According to r²SCAN, Tl<sub>4</sub>V<sub>2</sub>O<sub>7</sub> (thallium pyrovanadate) (P-3m1, #164) has a volume of 18.3 Å3/atom. Measurements on Tl4V2O7 (P-3m1) find a volume of 18.17 Å³/atom (293 K, diffraction).